Calculated properties

trigonal S3 Se1 Ti2 in P3m1, No. 156 by optB88-vdW -> density of states N(E) averaged over approximately E$_{F}$ ± 0.2 eV 0.173 states/eV per atom
wurtzite GaAs in P63mc by DFT-PBEsol -> volume per atom 22.7 Å^3/atom; vs observed: GaAs (F-43m): volume 22.59 Å³/atom (diffraction)
paraelectric LiNbO3 in R-3c, +3% biaxial strain in the (0001) plane, other dimensions held by rev-vdW-DF2 -> E$_{strained}$ − E$_{unstrained}$ 19.93 meV/atom, mean biaxial stress (tension positive) 8.583 GPa
cristobalite-like GeSe2 in I-42d by DFT-PBE -> m$_{h}$* (harmonic average over directions) 0.484 m0
CsPbI3 in P4/mbm, -1.5% biaxial strain in the (001) plane by DFT-PBEsol -> lattice strain perpendicular to the (001) planes 0.661 %
sarcopside-type Ni$_{3}$P$_{2}$O$_{8}$, 9 GPa by SevenNet-l3i5 (machine-learned potential) -> volume per atom 10.1 Å^3/atom; vs observed: Ni3P2O8 (P21/c) at ambient pressure: volume 10.65 Å³/atom (diffraction)
Li2TiMoO6 in R3, -1.5% biaxial strain in the (11-20) plane by PET-OMAD-S+D3(BJ) (machine-learned potential) -> volume per atom 9.5 Å^3/atom
MoReS3Se in P3m1, +2.4% biaxial strain in the (0001) plane by PBE+D3(BJ) -> maximum spin magnetic moment on a single atom 0.423 Bohr magnetons, E$_{strained}$ − E$_{unstrained}$ 9.003 meV/atom, mean biaxial stress (tension positive) 3.287 GPa
monoclinic Al1 Ga2 In1 P4 in Cm, No. 8, +2% (010) biaxial strain by DFT-PBE -> distance from P to its farthest first-shell neighbor 2.597 angstrom, lattice strain perpendicular to the (010) planes -1.033 %
tetragonal O6 Sn1 Sr2 Ti1 in P4/mmm, No. 123, 12 GPa by GLLB-SC -> calculated minimum vertical band gap 5.609 eV
trigonal Al2 C2 Nb1 Ti3 in P3m1, No. 156 by DFT-PBE -> density of states N(E) averaged over approximately E$_{F}$ ± 0.4 eV 0.363 states/eV per atom
MoSeTe in P3m1, +4.5% shear strain between [11-20] and [0001] by DFT (LDA) -> E$_{strained}$ − E$_{unstrained}$ 2.474 meV/atom, shear stress 0.672 GPa